First-principles data

According to r²SCAN, Ti2TaSn [P42/mmc] (-1% biaxial strain in the (001) plane) has an average DOS within approximately ±0.2 eV of the Fermi level of 1.542 states/eV per atom, an energy relative to the unstrained structure of 3.155 meV atom⁻¹ and an average in-plane stress (tensile positive) of -2.905 GPa.
According to r²SCAN, trigonal ZnCd5S3Se3 [#156] has a calculated E_gap of 1.17 eV.
According to GGA-PBEsol, orthorhombic AuV4 [#69] (in the unit cell of Ta4Au) (remark: doubtful: a control may not isolate what it is meant to, or may not be quite as described) has an average DOS within approximately ±0.2 eV of the Fermi level of 1.364 states/eV per atom.
At the rMS-RPBEl level, monoclinic Zn2Be2TeS3 [#8] (remark: doubtful) shows an electron effective mass m* of 0.41 m_e.
According to MACE-MPA-0 (machine-learned potential), orthorhombic Pd2Ti4Si3Ge [#38] has a cell volume per atom of 15.1 Å3/atom.
According to r²SCAN, Ir3Ag4Cu [P2/m] has an average of the 12 shortest interatomic distances from the Ir site of 2.815 Å.
According to r2SCAN+rVV10, monoclinic Sn3O4 [#14] (ε_[001] = -1.5%, uniaxial) has a reciprocal of the direction-averaged inverse hole effective mass of 2.869 m_e, an energy relative to the unstrained structure of 1.063 meV atom⁻¹ and an applied uniaxial stress (σ > 0 for tension) of -1.335 GPa.
According to r2SCAN+D3(BJ)-ATM, tetragonal NbGaBa2O6 [#123] (remark: doubtful) has an electron effective mass m* of 0.45 m_e.
According to rMS-RPBEl, Co6AlGa [P4/mmm] (+1.5% biaxial strain in the (110) plane, other dimensions held) has an average DOS within approximately ±0.2 eV of the Fermi level of 0.683 states/eV per atom, a spin polarization P close to the Fermi level of -47.50 % and a largest local magnetic moment (spin contribution) of 1.665 Bohr magnetons.
At the PBEsol+DMFT level, La2NiSb [Pnma] (-2% uniaxial strain along [001]) shows a maximum PM-phase persistent d-shell moment of 0.071 Bohr magnetons, a largest instantaneous d-electron local moment of 1.024 Bohr magnetons and a quasiparticle mass enhancement of 1.089.
According to LAK, LuBiC3N6 [R3] (+1% biaxial strain in the (0001) plane) has a calculated smallest direct gap of 3.459 eV.
At the WC level, Mn2NiIn3 [P4/mmm] shows a calculated E_gap of 0.00 eV.
According to r2SCAN+D3(BJ), Hf2PtS2Se4 [Cm] has an electron effective mass m* of 1.48 m_e.
According to GGA-PBEsol, monoclinic Al2InScO6 [#8] (remark: doubtful) has a reciprocal of the direction-averaged inverse hole effective mass of 2.265 m_e.
According to GGA-PBEsol, rhombohedral CuLaN3 [#166] has an average DOS within approximately ±0.4 eV of the Fermi level of 0.710 states/eV per atom.
At the LDA level, TlGeTe3 [P21/m] (at 2 GPa) (remark: doubtful: the cells may differ in a second way, such as a distortion that only some of them made, so their differences needn't come from the stated change) shows an average DOS within approximately ±0.2 eV of the Fermi level of 0.413 states/eV per atom.
At the PBEsol+SOC level, rhombohedral Bi2Sr3 [#167] shows a calculated smallest direct gap of 0.265 eV.
At the HISS level, tetragonal GaCuDy2 [#123] (ε_[001] = -0.75%, uniaxial) (remark: not the ground state) shows an average DOS within approximately ±0.2 eV of the Fermi level of 0.470 states/eV per atom, a spin polarization P close to the Fermi level of 10.60 % and a largest local magnetic moment (spin contribution) of 5.080 Bohr magnetons.
According to MS2, rhombohedral InTlB2O6 [#148] (-1% equibiaxial strain in (11-20)) has a calculated smallest direct gap of 2.513 eV.
At the LDA (VWN) level, tetragonal Al2In [#139] shows an average DOS within approximately ±0.2 eV of the Fermi level of 0.415 states/eV per atom and a mean carrier speed at the Fermi energy of 11.67 10⁵ m/s.
According to WC, cubic WSb2 [#205] has an average DOS within approximately ±0.4 eV of the Fermi level of 1.455 states/eV per atom.
At the AM05 level, orthorhombic CaSrBa2P2O [#67] shows a heat of formation of -1.74 eV/atom.
At the r2SCAN+rVV10 level, rhombohedral Fe3S4 [#166] shows a magnetic moment of 0.88 μB/atom. In the lab, Fe3S4 (Fd-3m) shows a saturation moment per atom of 0.4843 μB (powder, 10 K, magnetometry).
According to GGA-PBEsol, rhombohedral HgEu3STe3 [#160] (+2% equibiaxial strain in (11-20)) has a lattice parameter along the a axis of 4.382 Å, a unit cell dimension c of 44.07 Å, a theoretical density of 7.425 g/cc, a mean nearest-neighbour (NN) spacing of 3.036 Å, a shortest Hg nearest-neighbour distance of 3.029 Å and a largest Hg–ligand distance in the first coordination shell of 3.236 Å.
According to GGA-PBEsol, trigonal HgAsSb [#156] (+1% equibiaxial strain in (0001)) has a cell volume per atom of 25.1 Å3/atom.
According to r²SCAN, monoclinic Ti4HfN [#15] (+1.2% equibiaxial strain in (010)) has an average DOS within approximately ±0.4 eV of the Fermi level of 0.830 states/eV per atom, an energy relative to the unstrained structure of 2.915 meV atom⁻¹ and an average in-plane stress (tensile positive) of 2.656 GPa.
At the r²SCAN level, Cd3Zn3S2Se4 [Pm] (+1.6% biaxial strain in the (001) plane) shows a cell volume per atom of 25.0 Å3/atom.
According to GGA-PBEsol, monoclinic Rb2AsSiH [#11] has a reciprocal of the direction-averaged inverse hole effective mass of 0.435 m_e, a Voigt–Reuss–Hill shear modulus of 8.85 GPa, an isotropic Young's modulus in the Voigt–Reuss–Hill (VRH) scheme of 23.51 GPa, a Poisson's ratio (Hill) of 0.328 and a polycrystalline longitudinal elastic wave velocity v_l of 3.194 km s⁻¹.
At the HSE06 level, tetragonal HfSrSe3 [#140] shows a heat of formation of -1.73 eV/atom.
According to r²SCAN, K2BaMnV2O8 [P-3m1] (+2% biaxial strain in the (11-20) plane) (remark: doubtful: the result may have an error that comes from the set-up or the analysis) has an electron effective mass m* of 1.91 m_e.
According to GGA-PBEsol, cubic WSr3O6 [#225] (pressurized to 3 GPa) (remark: doubtful) has a reciprocal of the direction-averaged inverse hole effective mass of 1.672 m_e.
According to r²SCAN, tetragonal scheelite VBiO4 has a strong-absorption edge at α = 10 × 10⁴ cm⁻¹ of 2.522 eV, a reflectance at 589 nm of 24.28 %, a real part of the complex refractive index at 589 nm of 2.943, a real part of the complex refractive index at 193 nm of 2.591 and an Im(ñ) at 193 nm of 1.794. Experiment gives VBiO4 (phase not stated) a refractive index of 2.45 (single crystal, at 670 nm, mean refractive index).